formula  symmetry  case  theory  remark  result  experimental value
2H-TaS₂  -  2D sheet, 4L  PBE+D3(BJ)  -  ⟨dNN⟩ 2.468 Å; thickness d from the bottommost to the topmost atom 21.20 Å; mean interlayer spacing ⟨d⟩ 6.019 Å  -
SrFe₂As₂  I4/mmm  (101) slab, thickness t = 7.5 Å  PBE  doubtful  surface energy 1.0 J/m2  -
SnO  Pmn2₁  2D sheet, layer number N = 1  PBE+D3(BJ)  -  ⟨dNN⟩ 2.148 Å; thickness d from the bottommost to the topmost atom 2.667 Å; unit-cell parameter a 3.387 Å  -
Ta2W2CN3  Cmm2  -  LDA  -  average DOS within approximately ±0.4 eV of the Fermi level 0.239 states/eV per atom  -
Tl₂WCl₆  Fm3̄m  -  PBEsol  doubtful  average DOS within approximately ±0.4 eV of the Fermi level 0.759 states/eV per atom  -
TiBrCl  P4/nmm  neutral v_Cl center, supercell size: 24 atoms, reference: pure elements  MACE-MPA-0 (machine-learned potential)  -  E_form 2.2 eV  -
Rb₂PtCl₄  P4/mmm  Au_Pt center, substitution level 1/4  PBEsol  -  substitutional energy 0.7 eV  -
ZrTi₃O₈  C222  -  RPBE  -  theoretical widest gap in the density of states around EF 2.285 eV; theoretical E_LUMO − E_HOMO 2.285 eV  -
tetragonal spinel Mn₃O₄  -  Sn_Mn center (site 1 of 2), substitution level 1/12  PBEsol  -  unit-cell parameter a 5.743 Å; cell length c 9.442 Å; average distance from the impurity site to the 4 nearest atoms 2.135 Å; per-atom volume change ΔV/V0 3.432 %  -
RbLi2CaSe4  Cm  neutral Rb vacancy, 32-atom cell, from the pure elements  PET-OMAD-S (machine-learned potential)  -  E_form 3.0 eV  -
Al₅P₂As₃  I4̄m2  (100) slab, thickness t = 7.9 Å  WC  -  CBM depth below vacuum 4.2 eV  -
α-cristobalite GeO₂  P4₁2₁2  -  SevenNet-0 (machine-learned potential)  -  average volume per atom 16 Å3/atom  GeO2 (P42/mnm): volume 9.20 Å³/atom (diffraction)
WMoSe₄  Pmma  2D sheet, 4L  PBE0@PBE  -  theoretical band-gap energy 2.0 eV  Mo0.5W0.5Se2 (monolayer, P63/mmc): optical gap 1.65 eV (monolayer, 12 K, photoluminescence)
MoGeSi  I4mm  (110) surface, 4.6 Å film  rev-vdW-DF2  -  work function 4.5 eV  -
HfTi₂ZrSe₇Te  -  2D sheet  PBEsol  -  enthalpy of mixing from the two-dimensional end members Hf₃ZrSe₇Te and Ti₃ZrSe₇Te of the same structure type 8.150 meV per atom  -
Ge₃SiO₈  C2  Bi_Ge center (site 2 of 2), 8.33% Bi-doped  vdW-DF2  -  total spin magnetic moment of the cell 1 μB; maximum local spin moment 0.261 μB  -
SnSiGe₂  R3m  (112̄0) slab, H-terminated 8.2 Å slab  PBE  -  CBM depth below vacuum 3.5 eV  -
GeCSi₁₄  Pm  -  rSCAN  doubtful: it includes the strain energy of another functional's geometry  heat of formation 0.1 eV/atom  -
ScAlO₃  R3̄c  -  AM05  -  theoretical band-gap energy 4.0 eV  -
In₂GaAs₂Sb  Imm2  -  PBEsol  -  average volume per atom 29 Å3/atom  -
Ti₂Mo₂CN₃  Imm2  -  LDA  -  average DOS within approximately ±0.2 eV of the Fermi level 0.359 states/eV per atom  -
Ge₃C  R3m  neutral v_Ge center (next to 1 C), simulation box of 28 atoms  LDA  -  average DOS within approximately ±0.4 eV of the Fermi level 0.169 states/eV per atom  -
Zn₃BN₃  P4/mmm  -  PBEsol  -  theoretical band-gap energy 0.0 eV  -
TaWO₄  Cmmm  (010) slab, thickness t = 10.6 Å  r2SCAN  doubtful  average DOS within approximately ±0.2 eV of the Fermi level 0.402 states/eV per atom  -